DFT results

With HSE06, we obtain for NaS2Sc [R3m] (constrained to the NaAlS2 lattice) a theoretical minimum direct band gap of 3.311 eV. Experiment gives unstrained Cl2Sn (Pnma) a band gap of 3.9 eV (300 K, diffuse reflectance). With DD-RSH-CAM, we obtain for Cl2Sn [C2/m] ((100) plane strained biaxially by +2.4%, remaining dimensions unchanged) a theoretical minimum direct band gap of 4.000 eV. With HSE06, we obtain for CdPb2Se5Zn2 [R3m] a theoretical minimum direct band gap of 1.903 eV and a directionally averaged hole effective mass (harmonic mean) of 0.573 m0. Calculations on AuLiTlY [F-43m] with HSE06 yield a theoretical minimum direct band gap of 1.255 eV.